Relaxed structures from a DFT study of Cu on La's site in La2O3 (P-3m1)

They can include metastable forms and reference structures, such as a clean host or a free molecule. Learned potentials proposed many of the starting structures, and made any amorphous part.

A periodic cell (CuLa23O36, charge -2), relaxed in r2SCAN with forces of up to 0.16 eV/Å left:
60
Lattice="7.8705 0 -6.1266 -3.9353 6.8161 -6.1266 3.9353 6.8161 6.1266" pbc="T T T"
O 1.955 5.643 -8.312
O 5.954 5.76 -8.317
La 1.904 7.9 -7.692
La 3.974 4.523 -7.639
La 5.954 7.978 -7.65
O 3.9 9.068 -7.391
O 5.649 3.502 -6.284
O -0.048 6.799 -6.131
O 6.181 10.273 -6.096
O 3.949 6.508 -6.03
La 3.953 9.065 -4.785
La 5.861 5.583 -4.66
La 1.974 5.663 -4.666
La -0.003 9.184 -4.671
La 3.976 2.226 -4.592
La -1.966 5.76 -4.61
La 7.894 9.089 -4.64
La 5.992 12.522 -4.632
Cu 8.675 2.754 -4.097
O 5.891 7.923 -4.073
O 1.978 7.985 -4.103
O 3.989 11.328 -4.093
O -2.086 8.056 -3.985
O 5.827 1.074 -3.89
O 7.854 4.399 -3.948
O -0.027 4.539 -3.945
O 3.906 4.48 -3.923
O 7.95 11.366 -3.94
O 1.926 5.738 -2.26
O 0.03 9.052 -2.252
O 3.942 9.07 -2.276
O 5.925 5.692 -2.234
O 9.769 5.715 -2.159
O 7.849 9.032 -2.224
O 2.046 12.498 -2.229
O 3.909 2.24 -2.129
O 0.002 2.288 -2.129
La 5.891 7.949 -1.566
La 1.994 7.968 -1.573
La 3.946 11.308 -1.567
La 1.923 1.114 -1.458
La 0.024 4.546 -1.466
La 3.899 4.559 -1.506
La 7.846 4.588 -1.509
La 0.006 11.383 -1.513
La 9.854 7.992 -1.44
O 0.065 13.37 -0.17
O 2.132 3.658 -0.135
O 2.019 10.179 -0.065
O 0.052 6.8 -0.01
O 7.835 6.832 -0.043
O 3.923 6.868 -0.049
O 5.819 10.189 -0.035
O 5.661 3.611 0.084
La 1.938 5.687 1.525
La 5.912 5.682 1.485
La 3.941 9.101 1.501
O 3.908 4.615 2.204
O 2.002 7.962 2.211
O 5.887 7.97 2.199

A periodic cell (CuLa23O36), relaxed in r2SCAN with forces of up to 0.22 eV/Å left:
60
Lattice="7.8705 0 -6.1266 -3.9353 6.8161 -6.1266 3.9353 6.8161 6.1266" pbc="T T T"
O 4.052 9.161 -8.606
O 5.916 5.747 -8.38
O 1.957 5.73 -8.274
La 2.009 8.014 -7.771
La 3.955 4.567 -7.642
La 5.908 7.965 -7.637
O 5.692 3.653 -6.272
O 4.019 6.954 -6.214
O 5.847 10.147 -6.228
O 2.121 10.166 -6.213
O 1.932 3.441 -6.085
O 7.842 6.813 -6.09
O -0.027 6.786 -6.034
La -2.013 5.684 -4.651
La 0.069 9.044 -4.663
La 3.916 2.326 -4.583
La 5.923 5.648 -4.644
La 1.901 5.65 -4.588
La 3.967 9.068 -4.622
La 7.881 9.076 -4.603
La 5.93 12.572 -4.612
Cu 8.718 2.765 -4.172
O 7.915 4.426 -4.051
O -2.068 8.049 -4.085
O 7.853 11.346 -3.958
O 3.986 11.36 -3.977
O 5.703 1.108 -3.949
O -0.037 4.529 -3.917
O 3.926 4.604 -3.905
O 2.002 7.9 -3.937
O 5.921 7.93 -3.941
O 0.02 9.027 -2.253
O 5.947 5.657 -2.202
O 9.828 5.689 -2.247
O 3.942 9.081 -2.157
O 7.877 9.069 -2.169
O 2.012 12.498 -2.199
O -0.01 2.265 -2.125
O 1.936 5.607 -2.056
O 3.859 2.333 -2.016
La 4.003 4.614 -1.506
La 7.912 4.55 -1.491
La 1.978 7.938 -1.503
La 5.926 7.947 -1.513
La 0.012 11.352 -1.544
La 3.961 11.354 -1.523
La 1.893 1.086 -1.416
La -0.114 4.517 -1.428
La 9.845 7.95 -1.438
O 0.009 13.343 -0.181
O 7.854 6.791 -0.061
O 3.959 6.806 -0.019
O 1.949 10.212 -0.005
O 1.771 3.297 0.387
La 2.017 5.721 1.488
La 5.971 5.71 1.519
La 3.938 9.105 1.525
O 3.991 4.527 2.076
O 1.983 7.966 2.196
O 5.901 7.966 2.204

A periodic cell (CuLa23O36, charge +2), relaxed in r2SCAN with forces of up to 0.11 eV/Å left:
60
Lattice="7.8705 0 -6.1266 -3.9353 6.8161 -6.1266 3.9353 6.8161 6.1266" pbc="T T T"
O 3.921 9.062 -8.692
O 1.873 5.85 -8.476
O 5.838 5.712 -8.333
La 3.845 4.575 -7.689
La 5.84 7.92 -7.62
La 1.98 7.957 -7.487
O 5.501 3.626 -6.182
O 3.868 6.953 -6.197
O 2.05 10.091 -6.179
O 7.726 6.793 -6.086
O 0.136 6.886 -6.078
O 5.736 10.2 -6.135
O 2.043 3.512 -6.004
O 7.055 0.783 -5.397
La 3.842 2.421 -4.68
La 5.818 12.383 -4.712
La 5.894 5.618 -4.616
La -2.043 5.663 -4.59
La 7.816 9.031 -4.598
La 1.901 5.657 -4.471
La 0.057 9.049 -4.54
La 3.91 9.07 -4.512
Cu 8.686 2.677 -4.222
O 7.897 4.348 -4.118
O -2.039 8.008 -4.034
O 7.807 11.326 -4.015
O -0.079 4.575 -3.882
O 5.847 7.903 -3.91
O 3.852 11.349 -3.908
O 3.907 4.631 -3.825
O 1.979 7.905 -3.787
O 3.991 2.256 -2.219
O 9.775 5.656 -2.191
O 7.812 9.07 -2.189
O -0.047 2.294 -2.13
O 5.976 5.633 -2.143
O -0.036 9.048 -2.12
O 1.933 12.597 -2.093
O 3.937 9.121 -2.03
O 1.913 5.574 -1.935
La 7.876 4.431 -1.561
La 1.942 1.221 -1.476
La 4.012 4.562 -1.473
La 5.883 7.925 -1.499
La 9.789 7.979 -1.462
La -0.001 11.314 -1.543
La 3.899 11.428 -1.496
La -0.146 4.525 -1.38
La 1.962 7.926 -1.407
O -0.041 13.457 -0.117
O 3.986 6.755 0.006
O 1.937 10.3 -0.003
O 7.892 6.924 0.17
O 1.829 3.225 0.376
La 2.004 5.682 1.519
La 3.891 9.149 1.547
La 5.912 5.789 1.558
O 1.949 7.945 2.104
O 3.977 4.529 2.169
O 5.862 8.045 2.202

A periodic cell (CuLa23O36, charge +4, atomic moments summing to 1.7 μB), relaxed in r2SCAN with forces of up to 0.15 eV/Å left:
60
Lattice="7.8705 0 -6.1266 -3.9353 6.8161 -6.1266 3.9353 6.8161 6.1266" pbc="T T T"
O 3.892 9.036 -8.712
O 1.888 5.831 -8.439
O 5.858 5.671 -8.308
La 3.806 4.639 -7.718
La 5.83 7.898 -7.628
La 1.976 7.966 -7.457
O 5.606 3.505 -6.264
O 3.88 6.909 -6.199
O 2.064 10.106 -6.198
O 7.745 6.804 -6.084
O 0.105 6.861 -6.081
O 5.725 10.224 -6.115
O 2.047 3.487 -6.034
O 7.137 0.835 -5.358
La 5.742 12.344 -4.683
La 3.8 2.386 -4.649
La -1.984 5.618 -4.57
La 5.915 5.728 -4.591
La 0.028 9.024 -4.554
La 7.813 9.075 -4.623
La 1.935 5.645 -4.488
La 3.88 9.084 -4.506
Cu 8.666 2.663 -4.222
O 7.851 4.316 -4.171
O -2.088 7.979 -4.056
O 7.787 11.384 -4.007
O -0.043 4.549 -3.886
O 3.971 4.628 -3.878
O 5.844 7.951 -3.899
O 3.823 11.361 -3.876
O 1.962 7.896 -3.814
O 4.011 2.257 -2.228
O 9.791 5.653 -2.171
O 7.821 9.148 -2.184
O -0.053 2.255 -2.128
O 6.029 5.7 -2.129
O -0.062 9.028 -2.135
O 1.872 12.596 -2.053
O 3.909 9.127 -2.018
O 1.961 5.555 -1.946
La 7.87 4.403 -1.582
La 9.733 7.985 -1.571
La -0.02 11.264 -1.561
La 1.977 1.234 -1.49
La 4.069 4.58 -1.508
La 5.864 7.997 -1.479
La 3.864 11.43 -1.463
La -0.073 4.51 -1.4
La 1.95 7.907 -1.422
O 3.981 6.763 0.045
O 11.745 6.777 -0.036
O 1.903 10.296 0.032
O 8.039 6.999 0.239
O 1.792 3.21 0.367
La 2.001 5.67 1.499
La 3.88 9.106 1.548
La 5.864 5.766 1.577
O 1.913 7.931 2.118
O 3.965 4.502 2.161
O 5.873 8.03 2.199

A periodic cell (CuLa23O36, charge -4), relaxed in r2SCAN with forces of up to 0.11 eV/Å left:
60
Lattice="7.8705 0 -6.1266 -3.9353 6.8161 -6.1266 3.9353 6.8161 6.1266" pbc="T T T"
O 1.949 5.585 -8.397
O 5.926 5.694 -8.266
La 5.984 8.03 -7.813
La 3.928 4.503 -7.672
La 1.893 7.804 -7.638
O 3.868 8.974 -7.371
O 5.556 3.443 -6.26
O 0.07 6.587 -6.228
O 3.77 6.427 -6.056
O 6.152 10.298 -6.126
La 3.92 9.106 -4.838
La 5.751 5.629 -4.684
La 7.873 9.062 -4.697
La 6.001 12.521 -4.677
La -1.942 5.611 -4.638
La 1.93 5.644 -4.621
La -0.013 9.245 -4.634
La 3.975 2.221 -4.536
O -1.833 7.79 -4.151
O 7.69 4.651 -4.1
O 5.851 7.936 -4.144
O 1.979 7.967 -4.119
O 3.984 11.348 -4.122
O 7.927 11.33 -3.973
O 5.831 1.07 -3.853
O -0.014 4.49 -3.851
O 3.867 4.46 -3.858
Cu 9.13 3.015 -3.791
O 7.819 9.032 -2.285
O 3.953 9.079 -2.328
O 1.931 5.716 -2.185
O 5.863 5.709 -2.224
O 0.162 9.085 -2.235
O 2.015 12.49 -2.198
O 9.691 5.832 -2.129
O 3.897 2.212 -2.01
O 0.012 2.289 -2.044
La 7.849 4.489 -1.673
La 2.034 7.96 -1.565
La 5.881 7.955 -1.592
La 3.926 11.31 -1.589
La -0.124 11.391 -1.618
La 3.909 4.54 -1.464
La 1.891 1.077 -1.373
La 0.021 4.552 -1.395
La 9.816 8.039 -1.427
O -0.003 13.356 -0.177
O 2.102 3.639 -0.069
O 0.094 6.91 -0.079
O 4 6.96 -0.08
O 7.815 6.977 0.028
O 2.111 10.139 -0.002
O 5.803 10.168 -0.032
O 5.716 3.626 0.076
La 5.961 5.737 1.468
La 3.954 9.078 1.545
La 1.896 5.681 1.553
O 3.987 4.76 2.13
O 2.002 7.997 2.213
O 5.895 7.981 2.292

A periodic cell (CuLa23O36, charge -3, atomic moments summing to 0.5 μB), relaxed in r2SCAN:
60
Lattice="7.8705 0 -6.1266 -3.9353 6.8161 -6.1266 3.9353 6.8161 6.1266" pbc="T T T"
O 1.944 5.612 -8.334
O 5.949 5.766 -8.312
La 3.961 4.531 -7.659
La 1.878 7.855 -7.653
La 5.944 8.052 -7.727
O 3.852 9.008 -7.341
O 5.612 3.486 -6.279
O -0.014 6.707 -6.164
O 6.151 10.288 -6.087
O 3.877 6.456 -6.026
La 3.944 9.075 -4.791
La 5.838 5.591 -4.667
La 7.889 9.078 -4.66
La 3.976 2.228 -4.564
La -1.961 5.72 -4.623
La 1.966 5.652 -4.647
La -0.008 9.229 -4.649
La 5.987 12.522 -4.642
Cu 8.755 2.795 -4.112
O 5.885 7.915 -4.102
O -2.059 8.001 -4.095
O 1.976 7.976 -4.116
O 3.982 11.333 -4.092
O 7.804 4.424 -4.035
O 7.948 11.359 -3.957
O 5.819 1.07 -3.859
O -0.028 4.53 -3.911
O 3.908 4.474 -3.889
O 0.099 9.041 -2.255
O 7.839 9.043 -2.253
O 3.956 9.066 -2.287
O 1.942 5.725 -2.234
O 5.941 5.685 -2.238
O 9.735 5.79 -2.166
O 2.027 12.498 -2.207
O 3.89 2.23 -2.068
O 0.01 2.306 -2.091
La 7.896 4.504 -1.583
La 5.905 7.939 -1.582
La 2.018 7.957 -1.569
La 3.923 11.308 -1.568
La -0.064 11.377 -1.555
La 0.028 4.569 -1.451
La 3.925 4.555 -1.491
La 1.901 1.099 -1.422
La 9.843 8.019 -1.438
O 0.007 13.367 -0.177
O 2.141 3.671 -0.087
O 3.979 6.894 -0.071
O 0.103 6.827 -0.011
O 7.84 6.909 0.004
O 2.051 10.161 -0.039
O 5.815 10.181 -0.022
O 5.671 3.614 0.095
La 1.937 5.68 1.542
La 5.941 5.708 1.482
La 3.951 9.102 1.525
O 3.957 4.681 2.185
O 2.012 7.984 2.203
O 5.888 7.98 2.242

A periodic cell (CuLa23O36, charge -1, atomic moments summing to 1 μB), relaxed in r2SCAN with forces of up to 0.12 eV/Å left:
60
Lattice="7.8705 0 -6.1266 -3.9353 6.8161 -6.1266 3.9353 6.8161 6.1266" pbc="T T T"
O 4.021 9.141 -8.481
O 1.963 5.711 -8.299
O 5.919 5.731 -8.343
La 2.033 8.003 -7.777
La 3.948 4.556 -7.652
La 5.902 7.971 -7.671
O 5.679 3.617 -6.262
O 3.975 6.911 -6.2
O 2.073 10.189 -6.177
O 5.89 10.154 -6.184
O 1.915 3.436 -6.101
O -0.012 6.752 -6.055
O 7.877 6.839 -6.097
La 0.046 9.071 -4.658
La 3.931 2.305 -4.579
La 5.912 5.629 -4.623
La -1.99 5.706 -4.625
La 1.904 5.661 -4.595
La 3.962 9.069 -4.637
La 7.877 9.069 -4.601
La 5.939 12.548 -4.624
Cu 8.695 2.755 -4.217
O -2.009 8.012 -4.088
O 5.737 1.094 -3.98
O 7.894 4.493 -4.047
O 1.996 7.916 -3.954
O 7.871 11.341 -3.962
O 3.976 11.36 -3.988
O -0.029 4.526 -3.903
O 3.906 4.581 -3.91
O 5.915 7.918 -3.949
O 5.91 5.652 -2.176
O 9.82 5.69 -2.207
O 0.02 9.046 -2.242
O 3.945 9.085 -2.182
O 7.866 9.064 -2.164
O 2.013 12.503 -2.192
O -0.01 2.265 -2.108
O 3.886 2.305 -2.054
O 1.931 5.64 -2.093
La 7.886 4.533 -1.526
La 3.943 4.577 -1.493
La 5.911 7.942 -1.517
La 1.974 7.951 -1.517
La 0.011 11.357 -1.546
La 3.961 11.361 -1.53
La 1.901 1.11 -1.405
La -0.072 4.509 -1.408
La 9.847 7.955 -1.428
O 0.009 13.353 -0.174
O 3.952 6.831 -0.016
O 7.83 6.813 -0.043
O 1.971 10.184 -0.019
O 1.905 3.392 0.21
La 1.994 5.708 1.512
La 5.961 5.715 1.523
La 3.936 9.105 1.54
O 3.987 4.549 2.105
O 1.983 7.972 2.214
O 5.897 7.973 2.211

A periodic cell (CuLa23O36, charge +1, atomic moments summing to 1 μB), relaxed in r2SCAN with forces of up to 0.15 eV/Å left:
60
Lattice="7.8705 0 -6.1266 -3.9353 6.8161 -6.1266 3.9353 6.8161 6.1266" pbc="T T T"
O 1.879 5.842 -8.485
O 3.88 9.023 -8.542
O 5.851 5.689 -8.304
La 3.849 4.568 -7.688
La 5.835 7.919 -7.65
La 1.987 7.953 -7.473
O 5.494 3.587 -6.182
O 3.847 6.885 -6.163
O 2.01 10.107 -6.156
O 0.104 6.829 -6.084
O 7.761 6.807 -6.088
O 5.753 10.21 -6.103
O 2.025 3.501 -6.023
O 7.073 0.8 -5.381
La 3.836 2.404 -4.685
La 5.821 12.381 -4.72
La 5.882 5.609 -4.612
La -2.012 5.676 -4.574
La 7.81 9.03 -4.608
La 1.909 5.67 -4.486
La 0.024 9.074 -4.548
La 3.907 9.079 -4.528
Cu 8.654 2.647 -4.275
O 7.882 4.405 -4.113
O -1.979 7.964 -4.017
O 7.813 11.328 -4.021
O -0.059 4.561 -3.867
O 5.842 7.898 -3.92
O 3.85 11.358 -3.922
O 3.891 4.609 -3.825
O 1.97 7.926 -3.815
O 4.014 2.23 -2.248
O 9.769 5.665 -2.15
O 7.801 9.066 -2.197
O -0.055 2.293 -2.115
O 5.952 5.636 -2.126
O -0.038 9.069 -2.106
O 3.943 9.123 -2.065
O 1.935 12.59 -2.094
O 1.91 5.621 -1.984
La 7.852 4.404 -1.597
La 1.953 1.239 -1.458
La 3.96 4.535 -1.459
La 5.868 7.919 -1.505
La 9.782 7.992 -1.451
La -0.003 11.327 -1.531
La 3.898 11.432 -1.498
La -0.097 4.522 -1.368
La 1.96 7.942 -1.421
O -0.02 13.479 -0.108
O 3.984 6.784 0.007
O 1.965 10.268 -0.015
O 1.999 3.306 0.17
O 7.89 6.959 0.2
La 1.974 5.671 1.535
La 5.898 5.791 1.563
La 3.881 9.14 1.553
O 1.941 7.949 2.127
O 3.968 4.553 2.2
O 5.849 8.047 2.215

A periodic cell (CuLa23O36, charge +3, atomic moments summing to 0.9 μB), relaxed in r2SCAN with forces of up to 0.53 eV/Å left:
60
Lattice="7.8705 0 -6.1266 -3.9353 6.8161 -6.1266 3.9353 6.8161 6.1266" pbc="T T T"
O 3.91 9.058 -8.704
O 1.858 5.859 -8.484
O 5.861 5.695 -8.331
La 3.836 4.6 -7.698
La 5.832 7.898 -7.626
La 1.981 7.956 -7.472
O 5.523 3.566 -6.233
O 3.874 6.923 -6.214
O 2.061 10.095 -6.182
O 7.735 6.794 -6.085
O 0.118 6.872 -6.074
O 5.734 10.193 -6.112
O 2.034 3.51 -6.033
O 7.168 0.837 -5.365
La 3.851 2.419 -4.695
La 5.769 12.348 -4.7
La -1.983 5.623 -4.576
La 5.918 5.636 -4.608
La 7.789 9.061 -4.639
La 1.921 5.642 -4.473
La 0.041 9.029 -4.548
La 3.886 9.054 -4.516
Cu 8.699 2.693 -4.204
O 7.927 4.364 -4.094
O -2.075 7.991 -4.055
O 7.805 11.372 -4.042
O -0.056 4.547 -3.876
O 5.833 7.904 -3.918
O 3.835 11.343 -3.9
O 3.941 4.637 -3.838
O 1.961 7.89 -3.793
O 4.02 2.262 -2.229
O 7.776 9.111 -2.234
O -0.044 2.261 -2.123
O 6.017 5.661 -2.115
O 9.827 5.691 -2.13
O -0.057 9.039 -2.125
O 1.901 12.603 -2.065
O 3.915 9.117 -2.03
O 1.94 5.562 -1.932
La 1.987 1.239 -1.502
La 7.894 4.428 -1.549
La 4.045 4.567 -1.478
La 5.86 7.962 -1.507
La 9.718 8.045 -1.537
La 0.006 11.279 -1.544
La 3.886 11.429 -1.48
La -0.118 4.5 -1.356
La 1.943 7.909 -1.405
O 3.984 6.768 0.043
O 1.929 10.306 -0.003
O -0.005 13.581 -0.037
O 8.02 6.99 0.212
O 1.815 3.231 0.379
La 2.029 5.701 1.532
La 3.899 9.122 1.541
La 5.89 5.781 1.573
O 1.915 7.965 2.118
O 3.984 4.511 2.177
O 5.882 8.037 2.192

A periodic cell (CuLa23O36, charge -1, atomic moments summing to 1 μB), relaxed in r2SCAN with forces of up to 0.17 eV/Å left:
60
Lattice="7.8705 0 -6.1266 -3.9353 6.8161 -6.1266 3.9353 6.8161 6.1266" pbc="T T T"
O 3.969 6.799 -12.1
Cu 3.952 8.173 -10.286
O 1.929 5.716 -8.362
O 3.946 9.018 -8.448
O 5.931 5.721 -8.315
La 1.983 7.964 -7.653
La 3.932 4.546 -7.65
La 5.909 7.973 -7.637
O 5.636 3.536 -6.287
O 3.875 6.879 -6.178
O 2.019 10.172 -6.186
O 5.851 10.189 -6.162
O 0.01 6.825 -6.101
La 5.889 12.484 -4.66
La 3.989 2.292 -4.634
La 5.926 5.645 -4.624
La -1.956 5.669 -4.616
La 1.949 5.704 -4.605
La -0.046 9.136 -4.63
La 3.906 9.101 -4.645
La 7.872 9.061 -4.605
O 6.004 1.163 -4.074
O 3.918 4.569 -3.957
O 7.908 4.733 -3.978
O 5.882 7.939 -3.99
O -2.03 7.987 -4.035
O 1.931 7.983 -3.959
O 7.867 11.339 -3.981
O 3.908 11.375 -3.963
O 0.012 4.539 -3.901
O 3.98 2.248 -2.221
O 1.944 5.725 -2.167
O 5.935 5.689 -2.17
O -0.028 9.13 -2.19
O 3.93 9.106 -2.196
O 7.85 9.057 -2.193
O 0.008 2.298 -2.105
O 9.883 5.73 -2.086
O 1.97 12.566 -2.133
La 7.89 4.494 -1.644
La 3.94 4.544 -1.519
La 1.953 7.986 -1.518
La 5.884 7.954 -1.519
La 0.033 11.386 -1.488
La 3.94 11.379 -1.516
La 1.985 1.221 -1.419
La 0.009 4.553 -1.421
La 9.846 8.038 -1.406
O 2.258 3.521 -0.159
O 0.024 6.897 -0.047
O 3.976 6.88 0.017
O 1.977 10.242 -0.022
O 5.858 10.262 -0.026
O 7.852 6.877 0.063
La 1.989 5.694 1.54
La 5.927 5.754 1.516
La 3.958 9.097 1.536
O 3.978 4.58 2.203
O 1.988 7.976 2.213
O 5.913 8.004 2.211

A periodic cell (CuLa23O36, charge -1, atomic moments summing to 0.9 μB), relaxed in r2SCAN with forces of up to 0.16 eV/Å left:
60
Lattice="7.8705 0 -6.1266 -3.9353 6.8161 -6.1266 3.9353 6.8161 6.1266" pbc="T T T"
Cu 3.941 8.245 -10.178
O 3.94 8.991 -8.353
O 1.916 5.689 -8.35
O 5.927 5.695 -8.308
La 3.925 4.53 -7.637
La 1.956 7.921 -7.616
La 5.928 7.923 -7.604
O 5.649 3.533 -6.273
O 1.972 10.14 -6.15
O -0.019 6.807 -6.1
O 3.871 6.804 -6.142
O 5.883 10.175 -6.133
La 3.992 2.265 -4.624
La -1.974 5.638 -4.604
La 5.918 5.602 -4.606
La 1.942 5.663 -4.582
La 7.86 9.032 -4.589
La -0.067 9.11 -4.608
La 3.903 9.058 -4.63
La 5.897 12.451 -4.649
O 6.03 1.161 -4.059
O 7.895 4.662 -3.967
O 1.924 7.943 -3.955
O 5.878 7.902 -3.982
O -2.078 7.977 -4.016
O 3.914 11.331 -3.978
O -0.004 4.504 -3.903
O 3.908 4.529 -3.944
O 7.864 11.304 -3.948
O 3.972 2.207 -2.221
O 1.933 5.687 -2.155
O 7.846 9.029 -2.177
O -0.031 9.079 -2.173
O 3.921 9.069 -2.193
O 1.99 12.525 -2.169
O -0.004 2.25 -2.105
O 5.931 5.66 -2.144
O 9.858 5.688 -2.12
La 7.887 4.484 -1.624
La 3.926 4.507 -1.51
La 1.95 7.941 -1.513
La 5.878 7.93 -1.522
La 3.933 11.34 -1.526
La 0.028 11.374 -1.491
La 1.973 1.169 -1.431
La -0.008 4.501 -1.422
La 9.835 7.978 -1.427
O 2.24 3.489 -0.139
O -0.009 6.84 -0.031
O 3.966 6.86 0.003
O 1.975 10.222 -0.012
O 5.855 10.228 -0.027
O 0.032 13.448 0.044
O 7.893 6.832 0.06
La 1.975 5.652 1.535
La 5.921 5.704 1.515
La 3.945 9.066 1.539
O 3.969 4.552 2.193
O 1.975 7.943 2.205
O 5.915 7.969 2.188

A periodic cell (CuLa23O36, charge -1, atomic moments summing to 0.9 μB), relaxed in r2SCAN with forces of up to 0.10 eV/Å left:
60
Lattice="7.8705 0 -6.1266 -3.9353 6.8161 -6.1266 3.9353 6.8161 6.1266" pbc="T T T"
O 5.931 5.786 -8.351
O 1.945 5.67 -8.312
La 1.921 7.931 -7.71
La 3.955 4.55 -7.649
La 5.949 7.988 -7.641
O 3.93 9.093 -7.64
O 5.697 3.57 -6.303
O -0.026 6.806 -6.1
O 6.134 10.249 -6.118
O 3.964 6.58 -6.027
La 3.975 9.049 -4.753
La 0.073 9.12 -4.657
La 3.95 2.253 -4.578
La 1.97 5.647 -4.627
La 5.866 5.599 -4.643
La -1.979 5.749 -4.636
La 7.883 9.106 -4.621
La 5.977 12.536 -4.624
Cu 8.749 2.806 -4.476
O -2.102 8.094 -4.051
O 3.988 11.318 -4.087
O 7.896 4.385 -4.009
O 2.019 7.942 -4.038
O 5.905 7.921 -4.031
O 5.813 1.109 -3.914
O 3.916 4.5 -3.889
O -0.04 4.55 -3.936
O 7.928 11.373 -3.946
O 0.033 9.033 -2.261
O 3.954 9.066 -2.258
O 1.936 5.666 -2.157
O 5.916 5.658 -2.199
O 9.776 5.717 -2.184
O 7.853 9.055 -2.191
O 2.035 12.477 -2.226
O 0.004 2.291 -2.127
O 3.87 2.275 -2.082
La 2 7.949 -1.554
La 5.909 7.95 -1.555
La 3.948 11.31 -1.567
La 1.901 1.083 -1.461
La -0.057 4.546 -1.474
La 3.932 4.56 -1.492
La 7.87 4.58 -1.495
La 0.001 11.363 -1.529
La 9.855 8.003 -1.432
O 0.049 13.377 -0.181
O 2.01 10.179 -0.053
O 0.03 6.82 0.001
O 3.908 6.841 -0.027
O 7.839 6.83 -0.038
O 5.835 10.212 -0.004
O 1.936 3.449 0.117
O 5.72 3.536 0.074
La 5.92 5.676 1.5
La 1.976 5.763 1.537
La 3.946 9.121 1.522
O 3.905 4.586 2.168
O 1.996 7.993 2.221
O 5.89 7.959 2.193

A periodic cell (CuLa47O72, charge -2), relaxed in r2SCAN:
120
Lattice="-11.8058 -6.8161 0 0 -13.6322 0 -7.8705 0 12.2532" pbc="T T T"
O -11.807 -13.701 0.043
O -3.9 -13.633 0.001
O -7.923 -6.755 0.046
O -5.884 -3.413 0.001
La -9.824 -14.797 1.489
La -5.855 -14.753 1.495
La -11.815 -11.379 1.489
La -7.865 -11.34 1.479
La -3.849 -11.346 1.52
La -1.952 -8.024 1.498
La -9.898 -7.882 1.498
La -5.92 -7.932 1.494
La -3.924 -4.553 1.484
La -7.878 -4.511 1.494
La -1.917 -1.083 1.52
Cu -11.02 -17.716 2.045
O -9.825 -12.504 2.139
O -5.886 -12.472 2.135
O -7.907 -9.066 2.139
O -11.802 -16.043 2.175
O -7.825 -15.874 2.162
O -11.79 -9.12 2.179
O -3.959 -9.059 2.177
O -5.908 -5.663 2.157
O -1.966 -5.716 2.153
O -9.958 -5.594 2.178
O -3.902 -2.271 2.154
O -2.035 -12.539 2.262
O -13.747 -14.788 3.933
O -9.839 -14.762 3.926
O -5.866 -14.743 3.933
O -11.799 -11.401 3.933
O -7.87 -11.347 3.919
O -9.845 -7.913 3.932
O -5.943 -7.929 3.936
O -7.868 -4.545 3.929
O -3.924 -4.55 3.934
O -3.957 -11.325 3.972
O -13.753 -7.985 3.981
La -13.827 -19.34 4.587
La -11.795 -15.876 4.624
La -7.85 -15.892 4.61
La -13.767 -12.512 4.597
La -9.825 -12.499 4.594
La -5.906 -12.48 4.593
La -11.789 -9.116 4.628
La -7.888 -9.076 4.59
La -3.953 -9.059 4.628
La -9.811 -5.676 4.629
La -5.9 -5.667 4.601
La -3.926 -2.28 4.6
O -11.829 -18.184 4.894
O -11.789 -13.65 6.096
O -7.86 -13.616 6.091
O -3.946 -13.622 6.096
O -13.766 -10.266 6.106
O -9.831 -10.233 6.093
O -5.944 -10.199 6.117
O -7.886 -6.807 6.098
O -3.935 -6.81 6.081
O -5.893 -3.403 6.078
O -14.02 -16.873 6.222
O -11.791 -7.104 6.23
O -9.587 -3.273 6.177
La -11.817 -4.551 7.508
La -15.751 -18.137 7.628
La -13.802 -14.802 7.63
La -9.801 -14.782 7.638
La -15.73 -11.364 7.614
La -13.736 -7.965 7.618
La -9.873 -7.966 7.643
La -7.874 -4.506 7.625
La -5.866 -1.1 7.645
La -11.8 -11.407 7.655
La -7.873 -11.353 7.653
La -5.956 -7.943 7.651
O -11.796 -15.938 8.217
O -13.756 -5.662 8.216
O -9.867 -5.656 8.219
O -15.807 -15.865 8.33
O -13.784 -12.506 8.282
O -9.815 -12.496 8.31
O -5.923 -12.473 8.306
O -11.813 -9.161 8.33
O -15.733 -9.104 8.263
O -7.886 -9.108 8.32
O -5.892 -5.667 8.265
O -7.807 -2.241 8.321
O -15.728 -18.19 10.051
O -13.733 -14.771 10.072
O -9.857 -14.775 10.052
O -17.77 -14.733 10.071
O -15.738 -11.363 10.062
O -11.809 -11.428 10.077
O -7.876 -11.363 10.128
O -17.65 -7.916 10.066
O -13.81 -7.912 10.06
O -9.837 -7.926 10.059
O -7.883 -4.593 10.061
O -11.811 -4.543 10.059
La -15.768 -15.89 10.738
La -11.786 -15.916 10.712
La -17.708 -12.491 10.725
La -13.769 -12.505 10.736
La -15.738 -9.091 10.726
La -11.814 -9.11 10.746
La -13.767 -5.658 10.705
La -9.863 -5.681 10.711
La -7.848 -2.265 10.745
La -17.724 -19.29 10.8
La -9.814 -12.501 10.812
La -7.89 -9.111 10.81
O -17.489 -16.892 12.113
O -10.088 -10.089 12.114
O -7.862 -0.284 12.113
O -15.735 -13.623 12.223
O -17.712 -10.242 12.213
O -13.822 -10.188 12.213
O -11.824 -6.801 12.244
O -9.836 -3.464 12.229
